First-principles data

## CdS3Te3Zn5 [#156]
PET-OMAD-S (machine-learned potential) results
formation energy from the elements: -0.50 eV per atom

## Al4B2Hf3 [#155]
OFR2 results
atomic volume: 15.0 Å³ per atom

## NbPt3 [#221]
hybrid DFT (HSE06) results
atomic volume: 15.5 Å³ per atom
experimental value: NbPt3 (P21/m): volume = 15.35 Å³/atom (diffraction)

## MoNi2Si2 [#127]
DFT (r2SCAN) results
unit cell dimension a: 6.733 Å
cell length c: 2.611 Å
density: 7.563 g/cc
average nearest-neighbour interatomic distance: 2.404 Å

## K2TlTaSe4 [I-42m], -1.2% biaxial strain in the (001) plane
DFT (r2SCAN) results
lowest zone-center optical phonon frequency (negative if imaginary): 38.71 1/cm
average ε∞: 5.021
direction-averaged n(0): 2.241
optical birefringence (extraordinary minus ordinary): 0.349

## AlGa3P2Sb2 [#160], -1.2% uniaxial strain parallel to [11-20]
DFT (r2SCAN) results
remark: without LO-TO splitting
highest Γ-point phonon frequency: 433 1/cm

## CaCsP [#129]
DFT-PBEsol results
ε(0): 12.9

## Al5As4In2P3 [#160]
DFT (r2SCAN) results
me*: 0.35 mₑ

## AgInSSe [#24]
SOGGA results
maximum zone-centre vibrational frequency of the computational cell: 303.3 1/cm
mixing enthalpy with respect to I-42d AgInSe2 and I-42d AgInS2: 2.704 meV per atom

## AlB2-type yttrium diboride
MACE-MPA-0 (machine-learned potential) results
atomic volume: 11.9 Å³ per atom
experimental value: volume = 12.12 Å³/atom (diffraction)

## BiCs2S3SeY [#6]
M11 results
calculated minimum direct band gap: 7.356 eV

## Nb2Ti6VZn3 [#65]
DFT (r2SCAN) results
atomic volume: 16.1 Å³ per atom